In the lab, Fe3Sn (P63/mmc) shows a volume of 13.98 Å³/atom (diffraction). Within SevenNet-0 (machine-learned potential), Fe<sub>3</sub>Sn (#225) is found to have a volume of 14 Å³/atom. CoMnNi<sub>2</sub> (#47) was studied in PET-OMat-S (machine-learned potential), where its volume equals 11 Å³/atom. Within DFT-PBE, germanium diselenide (#43) is found to have a volume of 30 Å³/atom. As measured, KNbO3 (P4mm) has a volume of 12.98 Å³/atom (diffraction). Within DFT-PBE, rhombohedral KNbO3 (R3m) is found to have a volume of 13 Å³/atom. Within PET-OMat-S (machine-learned potential), ordered Mg<sub>0.5</sub>Zn<sub>0.5</sub>O (#160) is found to have a volume of 12 Å³/atom. LiTbPb (F-43m) was studied in MACE-MPA-0 (machine-learned potential), where its volume equals 25 Å³/atom. Within DFT-PBE, AlAs<sub>2</sub>Ga<sub>2</sub>N (#44) is found to have a volume of 19 Å³/atom. As measured, FeCo (Pm-3m) has a volume of 11.66 Å³/atom (diffraction). Within PET-OMat-S (machine-learned potential), FeCo (Pm-3m) is found to have a volume of 11 Å³/atom. Within DFT-PBEsol, InAlO3 (R3m) is found to have a volume of 11 Å³/atom. Within PET-OMat-S (machine-learned potential), Al<sub>4</sub>CuPtTa<sub>2</sub> (#65) is found to have a volume of 16 Å³/atom. CNTi<sub>2</sub> (#123) was studied in DFT-r2SCAN, where its volume equals 10 Å³/atom. Within PBE+U, spinel cadmium aluminate is found to have a volume of 11 Å³/atom.